DFT results

gas-phase dissociative ionization e⁻ + LaCp → La + Cp⁺ + 2 e⁻ by PBE0-D3(BJ)//ωB97X-D3(BJ) (remark: not checked against measurements; a ground state's spin is unsure; an atom's spin-orbit lowering may be too small) => 0 K thermochemical limit for the reaction 12.34 eV
the reaction Mo(PhMe)2(g) + 14 H2O2(g) → Mo(s) + 14 CO2(g) + 22 H2(g) by ωB97M(2) with measured sublimation enthalpies (remark: the same calculation in ωB97M-V missed its lab check) => enthalpy of reaction at 298 K -39.80 eV
amorphous-phase InGaZnO4, Zn atom (neighbours O at 1.99, 1.99 and 2.00 Å; H at 1.59 Å; nearest metal Zn at 2.69 Å; 1.59 Å from the defect) at an O vacancy holding two H (charge 0; as two H on metals; the missing O was bonded to 1 Ga and 3 Zn; nearest metals Zn at 1.7 Å, Zn at 1.9 Å, Zn at 2.5 Å, Ga at 3.1 Å and In at 3.4 Å) by DFT (r2SCAN) (remark: such values missed their lab check; a learned potential made the glass) => QCC C_Q for Zn-67 -19.5 MHz, EFG asymmetry parameter η 0.29
SrPtSb (P-6m2), r2SCAN structure by r²SCAN + Boltzmann transport with a constant relaxation time (remark: this method missed its lab check on Hall coefficients for a constant mean free path; without dispersion, so weakly bound layers or chains may lie too far apart; so anisotropic that a polycrystal's value can lie far from the mean) => weak-field ordinary Hall coefficient at 295 K with the magnetic field along the a axis 2.20 ×10⁻¹⁰ m³/C, ordinary weak-field Hall coefficient at 295 K with the field along the c axis (negative for electron-like carriers) 6.38 ×10⁻¹⁰ m³/C, directionally averaged low-field Hall coefficient R0 at T = 295 K 3.59 ×10⁻¹⁰ m³/C
monoclinic HfO2, phosphorus substitutional on hafnium (P_Hf), charge -1 by DFT (r2SCAN) (remark: such values missed their lab check) => O 1s binding energy shift relative to defect-free bulk in the initial-state approximation (single atom 3.5 Å from the defect centre) -0.01 eV, O 1s binding energy shift relative to defect-free bulk in the initial-state approximation (single atom 3.6 Å from the defect centre) -0.13 eV, O 1s binding energy shift relative to defect-free bulk in the initial-state approximation (single atom 4.8 Å from the defect centre) -0.46 eV
cyclo-CCH2CH2CHCHCH2CH2CH adsorbed on Rh(211) by r²SCAN+rVV10//rev-vdW-DF2 (remark: the same calculation in rev-vdW-DF2 missed its lab check; the slab's lower magnetic state isn't used) => energy of formation from CH4(g) and H2(g) 6.42 eV
gas-phase oxidative addition Ru(PhEt) + CH3OH → RuH(CH3O)(PhEt), PhEt: ethylbenzene by ωB97X-D3(BJ) (ωB97X-V for some structures) => ΔS‡(298 K, 1 bar) from separated reactants on the triplet surface -154.6 J/(mol K), zero-point component of ΔH‡ for the S = 1 pathway vs. separated reactants -9.0 kJ mol⁻¹
vitreous Al2O3, reaction Al-O + H2O → Al-OH + H-O of one molecule with one Al-O bond, at one 1.95 Å bond picked as typical, with the attacked Al bonded to 5 O, and the leaving O to 3 Al at angles of 98° and 121° to the bond by r²SCAN+rVV10 (remark: a learned potential made the glass; other bonds change too; includes a lasting rearrangement of the glass) => zero-point contribution to the precursor-state energy (referenced to the gas-phase molecule and pristine glass) 0.15 eV, ZPE(products) − ZPE(free reactant molecule) − ZPE(empty glass) 0.16 eV
aqueous reaction CH3COOH + Ga(OH)2(AsH2)(H2O) → Ga(OH)2(OC(O)(CH3))(H2O) + AsH3, undissociated molecules at 1 mol/L in pure water, no explicit solvent by ωB97M-V/C-PCM//B3LYP-D4 (remark: checked against only a few measurements) => ΔG at 25 °C -22.7 kJ mol⁻¹
fluorine incorporated in place of oxygen in an amorphous oxide of In, Ga and Zn in the atomic ratio 5:1:3, mean over sites by HISS (remark: a learned potential made the glass; not checked against measurements; the sites that gave a value needn't be typical) => reaction energy Er for occupying the vacant O site from ½F2 (charge state going from 0 to +1, electron chemical potential at the CBM, negative if downhill) -4.80 eV, reaction energy Er for occupying the vacant O site from ½F2 (charge state going from +2 to +1, electron chemical potential at the CBM, negative if downhill) -4.88 eV
tetragonal (P42/nmc) HfO2 with Ti on 6.25% of the cation sites, clamped to the polar phase's (111) plane at -3% biaxial strain, in its own lowest orientation, one quasi-random Hf30Ti2O64 cell by DFT (r2SCAN) (remark: the same calculation in r2SCAN+rVV10 missed its lab check; the tetragonal cell is distorted, and is tetragonal only on average) => energy relative to the polar orthorhombic Pca2_1 film -24.2 meV per formula unit
gaseous NH2F, name: fluoroamine by binary-encounter-Bethe (BEB) theory on Hartree-Fock orbitals with an ωB97M-V threshold (remark: not checked against measurements) => total electron impact ionisation cross-section at 100 eV 3.55 Å², total electron impact ionisation cross-section at 200 eV 3.15 Å², total electron impact ionisation cross-section at 500 eV 2.02 Å², total electron impact ionisation cross-section at 1000 eV 1.27 Å²
α-cristobalite SiO2(101) surface with 4.9 single silanol groups per nm², band of the bend of CH bonded to two C and Hf (mixed with the rock of CH3 bonded to N; the 3rd highest in wavenumber of 6 such; 2 modes per cell) at the reacting site after the step O-H* + HfCp(NMe2)3 → O-Hf(C5H5)(NMe2)2* + HNMe2, 1.6 nm² cell by DFT (PBEsol) (remark: not checked against measurements; the product may have lower forms; rough, from few k-points) => infrared intensity per cell, sum of the two in-plane polarizations 5.9 km/mol
rupture of the Si–N bond of SiH3–NHSiH3 (a model compound for polysilazane or hydrogen-rich nitride) by the combined action of HF and H3O⁺ in aqueous media, 3 further explicit waters, etchant at 1 mol/L, its parts already together, associative path by PBE0-D3(BJ)/SMD//B3LYP-D4 (remark: this method missed its lab check; ωB97M-V's Si-N barriers are far below those from measured etch rates) => ΔG‡ at 25 °C (maximum rise in G from the reactants or any prior minimum) 31.9 kJ mol⁻¹, base-10 logarithm of the per-bond Eyring rate in s⁻¹ at 25 °C and a pre-associated etchant concentration of 1 mol L⁻¹ 7.2
amorphous indium gallium zinc oxide (In:Ga:Zn = 2:1:2 in atomic ratio) with interstitial hydrogen by hybrid DFT (HSE06) (remark: a learned potential made the glass; probably too shallow; leaves out levels buried in the valence band) => standard deviation over sites of the occupied Kohn-Sham level of H, charge -1 0.21 eV
excess oxygen atom in a-Ta50Si20N30, in one cell, at the most stable site, with nearby atoms Ta 2.04, Ta 2.12, Ta 2.13, Ta 2.16 Å away by DFT (r2SCAN) (remark: a learned potential made the glass) => lowest of the three local vibrational mode (LVM) frequencies of O in the frozen host 411 cm⁻¹, frequency of the second-lowest of the three oxygen vibrational modes with the host held fixed 511 cm⁻¹, oxygen vibrational wavenumber in the fixed host (highest of three modes) 566 cm⁻¹
reaction SiI* + H* → HI* + Si* on Si-terminated ZrSi2(021) (axes c < a < b) by harmonic transition-state theory on rev-vdW-DF2 (remark: this method missed its lab check on barriers; a lower path, on which other bonds change too, may exist; only an estimate, as no saddle converged) => log₁₀(k1/s⁻¹), forward step, per site with θ = 1 for each adsorbed reactant, T = 200 °C -3.4, log₁₀(k1/s⁻¹), forward step, per site with θ = 1 for each adsorbed reactant, T = 300 °C -0.5, log₁₀(k1/s⁻¹), forward step, per site with θ = 1 for each adsorbed reactant, T = 400 °C 1.6, log10 of the reverse rate coefficient in s⁻¹ per surface site at 300 °C, for unit coverages of the reacting species 11.1
β-ZrF4(100) slab with one ZrF4 unit added, ligand transfer F* + SiCl4 → Cl* + SiFCl3, which hands Cl to the added Zr atom (originally bonded to 6 F), 1.54 nm² cell by rev-vdW-DF2//r²SCAN+rVV10 (remark: not checked against measurements) => ΔE_ads before reaction (negative if bound) -0.34 eV, net reaction energy including product desorption, relative to the separated reactants -0.19 eV, reaction energy before product desorption, relative to the separated reactants -0.51 eV, desorption energy of the gaseous reaction product 0.33 eV
amorphous In-Ga-Zn-O (In:Ga:Zn = 1:3:6), O atom (bonded to 1 In, 1 Ga and 2 Zn; 3.15 Å from the defect) at interstitial H (charge +1; as a hydroxyl; nearest metals Zn at 2.4 Å, Zn at 2.5 Å, Zn at 2.6 Å, Zn at 2.8 Å and Zn at 2.9 Å) by HSE06 on r²SCAN geometries (remark: such values missed their lab check; a learned potential made the glass; includes a lasting rearrangement of the glass) => C_Q(¹⁷O) 4.95 MHz
HCHO(ads) on Si-terminated WSi2(112), tetragonal phase by detailed balance with unit sticking on r²SCAN+rVV10//rev-vdW-DF2 (remark: the same calculation in rev-vdW-DF2 missed its lab check on binding energies) => log10 of the desorption rate constant in s⁻¹ at 200 °C -4.0, log10 of the desorption rate constant in s⁻¹ at 300 °C -0.3, log10 of the desorption rate constant in s⁻¹ at 400 °C 2.3
gaseous LuF2, name: lutetium difluoride by binary-encounter-Bethe (BEB) theory on Hartree-Fock orbitals with an ωB97M-V threshold (remark: not checked against measurements; Hartree-Fock's electronic state may differ from DFT's) => total electron impact ionisation cross-section at 8 eV 0.210 Å², total electron impact ionisation cross-section at 10 eV 0.628 Å², total electron impact ionisation cross-section at 12 eV 0.967 Å², total electron impact ionisation cross-section at 15 eV 1.34 Å², total electron impact ionisation cross-section at 20 eV 2.19 Å², total electron impact ionisation cross-section at 30 eV 3.65 Å²
the reaction CH2OH* → CHOH* + H* on Ir(111) by harmonic transition-state theory on optB88-vdW//rev-vdW-DF2 (remark: the same calculation in rev-vdW-DF2 missed its lab check on barriers) => log10 k_fwd (s⁻¹) at 200 °C 8.3, log10 k_fwd (s⁻¹) at 300 °C 9.1, log10 k_fwd (s⁻¹) at 400 °C 9.6, log10 of the reverse rate coefficient in s⁻¹ per surface site at 300 °C, for unit coverages of the reacting species 4.5
gas-phase dissociative ionization e⁻ + c-C4F8O → C4F7O⁺ (SMILES F[C]1OC(F)(F)C(F)(F)C1(F)F) + F + 2 e⁻, parent molecule: octafluorotetrahydrofuran by PBE0-D3(BJ)//ωB97X-D3(BJ) => 0 K thermochemical limit for the reaction 13.32 eV
AlN(10-10) with one NH2 on each surface Al atom and one H on each surface N atom, C atom (in CH5AlN; bonded to 3 H and Al) of the adsorbed product of the step N-AlMe2* + NH3 → N-AlMe(NH2)* + CH4 (earlier: AlMe3 monomer binds at N-H and loses Me as CH4), coverage 1.08 per nm² by r²SCAN ΔSCF on r²SCAN+rVV10 geometries (remark: its lab check passed, but had no case like this; the product may have lower forms) => C 1s core-electron binding energy (CEBE) from the adsorbate-free substrate's vacuum level on a scale anchored to one measured line 287.85 eV
rupture of the silicon–oxygen bond of the low-k organosilicate model compound Si(CH3)(OH)2-OH by HF in an aqueous medium, 3 further explicit waters, etchant at 1 mol/L, associative path by r²SCAN-D4/SMD//B3LYP-D4 (remark: this method missed its lab check) => Gibbs energy change ΔG for forming the prereaction complex from the separated reactants at 25 °C 12.2 kJ mol⁻¹, relative Gibbs energy of TS1 (Si-F bond forming and H transfer, 25 °C, separated reactants taken as zero) 66.8 kJ mol⁻¹, free-energy difference at 25 °C (first intermediate, an adduct, minus separated reactants) 58.2 kJ mol⁻¹, Gibbs free energy of the second intermediate (adduct) relative to the separated reactants at 25 °C 29.6 kJ mol⁻¹, Int3 adduct free energy vs. free reactants (25 °C) 28.5 kJ mol⁻¹, ΔG of the product complex vs. separated reactants (25 °C) -7.9 kJ mol⁻¹
bare cubic TaN(100), distorted, reaction MoF6 → MoF5* + F*, 1.54 nm² cell, gas at 10 Pa by transition-state theory on rev-vdW-DF2//r²SCAN+rVV10 (remark: this method missed its lab check on sticking probabilities; a lower path may exist; a structure isn't fully relaxed; its electronic state is in doubt; the ideal slab's distortion is peculiar to this cell) => log10 of the net rate per site in s⁻¹ at 150 °C, ignoring competing reactions 4.2, log10 of the net rate per site in s⁻¹ at 250 °C, ignoring competing reactions 4.2, log10 of the net rate per site in s⁻¹ at 350 °C, ignoring competing reactions 4.2, log10 of the net rate per site in s⁻¹ at 450 °C, ignoring competing reactions 4.1
ZrSiO4 (I4_1/amd), gold substitutional on silicon (Au_Si) by hybrid DFT (HSE06) (remark: spin-orbit coupling matters here, and is left out; less sure for a partly filled d or f shell; the host's gap may be too narrow) => transition level ε(-2/-3) measured from the VBM 4.04 eV, transition level ε(-2/-3) measured down from the CBM 2.41 eV
Cl-terminated Si(100)-(2×1) (one Cl per dimer atom), O atom (in O2S; bonded to S, and to Si of the surface) of reacted SO2 (inserted into a surface Si-Si bond), coverage 0.85 per nm² by r²SCAN ΔSCF on r²SCAN+rVV10 geometries (remark: not checked against measurements; other products may be lower) => O 1s BE shift (reference: O attached to S in SO2 vapor) -2.40 eV, ΔBE_initial(O 1s) vs. O bonded to S in SO2(g) 0.41 eV, screening contribution to the O 1s binding energy shift with respect to O bound to S in gaseous SO2 -2.81 eV
CaCu5-type YCu5 by DFT (r2SCAN) => lattice parameter along the a axis 4.994 Å, unit cell dimension c 4.037 Å [observed: a = 5.005, c = 4.097 Å (diffraction)]
the reaction cyclo[CH2CH2CH2CH2CH2]* → cyclo[CH2CH2CH2CH2CH]* + H* on Al/Rh-terminated RhAl(110) by harmonic transition-state theory on r²SCAN+rVV10//rev-vdW-DF2 (remark: the same calculation in rev-vdW-DF2 missed its lab check on barriers) => log10 k_fwd (s⁻¹) at 200 °C 4.4, log10 k_fwd (s⁻¹) at 300 °C 5.9, log10 k_fwd (s⁻¹) at 400 °C 6.9, log10 of the reverse rate coefficient in s⁻¹ per surface site at 300 °C, for unit coverages of the reacting species 9.0, base-10 logarithm of the reactive sticking coefficient at 300 °C -4.4
Cu (Fm-3m), palladium replacing copper at the pure edge (1/2)⟨110⟩ dislocation, Burgers vector 1/2⟨110⟩, line along ⟨112⟩, glide plane (111), one defect per 8.7 Å of line by r²SCAN on PBEsol geometries (remark: this method missed its lab check) => Eb to the dislocation, positive if attractive 0.17 eV
3-layer stack of WSi2N4 in AbBcBbA BaAcAaB AbBcBbA stacking, sites lettered from the bottom, anions in capitals by DFT (LDA) (remark: not checked against measurements) => VB edge position relative to E_vac on the upper side -5.265 eV, EC − E_vac,top -3.280 eV